Simulation summary

formula, symmetry, system, observed, functional, result
titanium tungsten carbide Ti4WC5, I4/m, -, -, isotropic Eliashberg theory in r²SCAN, isotropic Eliashberg Tc (r2SCAN) 2.9 K
TaRhP, Pnma, -, -, DFT (PBEsol), V/N 13.9 Å3/atom
chalcopyrite CdP2Sn, -, -, "band gap 1.17 eV (chalcopyrite, 298 K, direct)", HSE06 hybrid DFT, theoretical energy gap 1.15 eV
Ag3HfTe4, P-43m, (110) surface, -, r2SCAN meta-GGA, electron work function 5.19 eV
zinc-blende BeSe, F-43m, -, -, r2SCAN meta-GGA, "phonon thermal conductivity κph in the direction where it is highest, from the Boltzmann equation with r2SCAN at 300 K 100.14 W/(m K); r2SCAN gain in phonon thermal conductivity at 300 K with all elements monoisotopic 139.6 %"
Ge2Hf5Sb2, Cmce, -, -, r2SCAN meta-GGA, V/N 20.6 Å3/atom
Co6(P3O10)(P2O7)2, P21/m, -, -, r²SCAN+U, bulk modulus 100 GPa
pyrite-type CdSe2, -, -, -, "strained cells' levels (r²SCAN, without spin-orbit coupling)", deformation potential E_def of the valence band 2.5 eV
BaY2PdO5, P4/mbm, -, -, r2SCAN meta-GGA, "κL along a at 300 K (BTE, r2SCAN) 2.87 W/(m K); lattice thermal cond. κ_latt ∥ b (T = 300 K, r2SCAN, Boltzmann eq.) 2.87 W/(m K); c-axis phonon thermal conductivity κph at T = 300 K (Boltzmann transport equation, r²SCAN meta-GGA) 3.81 W/(m K); mean free path above which phonons carry half of the heat at 300 K (Boltzmann transport, r²SCAN) 8.9 nm; mean κ_lat at 300 K with no phonon–isotope scattering (r2SCAN phonon BTE) 3.20 W/(m K); proportion of heat-carrying phonon scattering due to four-phonon interactions in an r2SCAN BTE calculation at 300 K 10.3 %"
intermetallic Mg2Ni2Sn, Immm, -, -, r2SCAN meta-GGA, V/N 16.5 Å3/atom
ScInN2, Pna21, -, -, HSE06 hybrid DFT, theoretical energy gap 3.10 eV
LiSrSb2, Pnma, -, -, r²SCAN+rVV10, formation enthalpy -0.78 eV per atom
GeInSe3, R-3, "temperature: 600, bands: hse06, carriers: electrons, doping: 19", -, "AMSET without the carriers' screening of phonons (r²SCAN's bands fitted to HSE06's, with spin-orbit coupling)", "μe (AMSET, 600 K) 136 cm²/(V s); electron mobility μe at 600 K along the second-highest-mobility axis (AMSET) 162 cm²/(V s); Fröhlich scattering fraction for electrons in the impurity-free crystal at 600 K 96 %; electron POP scattering rate at 600 K (undoped crystal) 77.7 per ps; μn from AMSET at 600 K and 10¹⁹ electrons/cm³ 110 cm²/(V s); n-type electrical conductivity from AMSET at a carrier density of 10¹⁹ cm⁻³ and T = 600 K 176 S/cm"
HfZrSb, I4/mmm, (001) surface, -, r2SCAN meta-GGA, electron work function 3.20 eV
tantalum nickel phosphide TaNi4P2, P42/mnm, "(201) surface plane, spin-paired calculation", -, r2SCAN meta-GGA, electron work function 4.70 eV
intermetallic Ba4Ag3Zn, Pmm2, -, -, r2SCAN meta-GGA, coherence length ξ of the defect-free superconductor calculated with the r2SCAN functional 2787 nm; r2SCAN London penetration depth λL in the clean limit 76 nm; λ × mean-squared phonon energy 25.2 meV²; ω_log (r2SCAN) 6.5 meV
Sb8Se3, R-3m, "gap: HSE06, wavelength: 248, period: 100, width: 30, height: 150", -, "Meep, on r²SCAN", ER of the wire-grid polarizer (WGP) at 248 nm 17.1 dB; 248 nm transmittance as a wire-grid polarizer 46 %
pseudowollastonite-type GeO3Sr, -, -, "GeO3Sr (cubic perovskite, Pm-3m): smallest direct gap 3.5 eV; GeO3Sr (triclinic, P-1): density 4.47 g/cm³ (direct density measurement)", r²SCANh, "theoretical smallest direct band-gap energy Eg,dir 5.12 eV; ρ 4.35 g/cm3; energy above the convex hull of competing phases -36 meV per atom"
Zr2MoSi2, P4/mbm, -, -, r2SCAN meta-GGA, magnetic moment 0.00 μB per atom
AlB2BiO6, R-3, -, -, "HSE06 with spin-orbit coupling where it matters, at 300 K", "m*_DOS,e (HSE06) 8.09 m_0"
zincblende BeS, F-43m, -, -, Boltzmann equation in r²SCAN, "ratio of coherence conductivity κc to total lattice thermal conductivity κL at 300 K (BTE with the r2SCAN functional) 0.50 %; κL anisotropy (max/min) at 300 K from the r²SCAN phonon BTE 1.00; κ_lat along the lowest-conductivity axis (T = 300 K, BTE, r²SCAN) 150.06 W/(m K); mean phonon Γ/ω at 300 K (r2SCAN BTE) 0.31 %; direction-averaged lattice contribution to the thermal conductivity at 300 K from Boltzmann transport theory at the r2SCAN level 150.06 W/(m K); r²SCAN κl,avg at T = 300 K and grain size d = 20 nm 21.4 W/(m K)"
yttrium scandium mercury oxide Y2Sc2Hg2O, I4/mmm, -, -, r2SCAN meta-GGA, magnetic moment 0.00 μB per atom
intermetallic Ta6Mo5Ir, Immm, -, -, "the Boltzmann equation for a metal (on r²SCAN's electron-phonon coupling, with PBEsol's spin-orbit correction)", "r2SCAN electron mean free path at 300 K, including any spin-orbit correction 12.3 nm; phonon-limited electrical resistivity at 300 K (r2SCAN, including any spin-orbit correction) 10.24 μΩ cm; ρ(300 K) for 8 nm × 8 nm wire (r2SCAN, SOC-corrected where applicable) 19.8 μΩ cm; Drude scattering time τ at 300 K 17.4 fs; maximum-to-minimum directional resistivity ratio from r2SCAN with any spin-orbit coupling correction 1.33; ρph(300 K) along the best-conducting direction (r2SCAN, SOC-corrected where applicable) 8.83 μΩ cm"
rutile F2Fe, P42/mnm, wavelength: 193, -, HSE06 hybrid DFT, HSE06 refractive index at 193 nm 1.71; birefringence at 193 nm from the HSE06 band structure 0.074